Calculated properties

crystal, symmetry, case, functional, remark, result, experimental value
AlGaO3, Cm, +2.25% biaxial strain in the (001) plane, HSE06@PBE, -, calculated E_g (direct) 4.794 eV, "AlGaO3 (alloy, R-3c): band gap = 6.45 eV (film, XPS energy-loss onset)"
TaBiCs4H12, P-3m1, -, PW91, -, calculated band gap E_g 0.0 eV, -
LaAlSc2O6, R32, -, MACE-MPA-0 (machine-learned potential), -, bulk modulus 136 GPa, -
rock-salt ZrN, -, +2% biaxial strain in the (001) plane, PET-MAD-S 1.6 (machine-learned potential), without LO-TO splitting, maximum zone-center phonon frequency (no LO-TO splitting) 488 cm^-1, -
alpha-quartz GeO2, -, +0.75% uniaxial strain along [1-100], PBEsol, without LO-TO splitting, maximum zone-center phonon frequency (no LO-TO splitting) 903 cm^-1, unstrained GeO2 (P3121): highest zone-centre phonon = 960 cm⁻¹ (Raman)
VIr3O8, Cmmm, -, PBE, -, theoretical density 9.725 g/cm^3; average nearest-neighbor distance 1.954 Å; unit-cell edge length a 6.422 Å; lattice constant b 6.427 Å; lattice parameter c 6.251 Å; mean distance d_avg of the 6 nearest atoms from the Ir site 2.004 Å, -
ordered Na0.5Li0.5S, P6_3/mmc, -, SCAN, -, calculated E_g (direct) 1.312 eV, -
Nb2CB, R-3m, -, SevenNet-l3i5 (machine-learned potential), -, G_VRH 157.8 GPa; Hill Young's modulus E_H 400.4 GPa; elastic tensor component C11 474.4 GPa; elastic tensor component C12 175.6 GPa; elastic tensor component C13 217.8 GPa; elastic tensor component C33 427.8 GPa, -
rock-salt LiCl, -, "+2% uniaxial strain along [111], other dimensions held", r²SCAN, -, elastic strain energy 0.753 meV/atom; uniaxial stress σ (positive in tension) 1.387 GPa, -
Cd6S3SeTe2, P3m1, -, PBE, -, ΔH_f -0.5 eV atom⁻¹, -
BiAgBa, P6_3/mmc, -, optB88-vdW, -, volume per atom 34 Å³ per atom, volume = 32.39 Å³/atom (diffraction)
ZnCd2MgS4, Pm, -, PBEsol, -, volume per atom 23 Å³ per atom, -
KVSe2, R3m, -, SevenNet-0 (machine-learned potential), -, volume per atom 24 Å³ per atom, -
Bi2Ni2TiSr, R3m, -, LDA, doubtful, DOS near E_F (about ±0.2 eV) 0.263 states/eV per atom, -
Sn2ZrHfS8, -, "isolated sheet, on the lattice of HfZrSn2Se8", PBEsol, -, ionisation energy 6.7 eV, -
ScGe2SbSe5, P3m1, -, LDA, doubtful, electron effective mass m* 0.55 m_0, -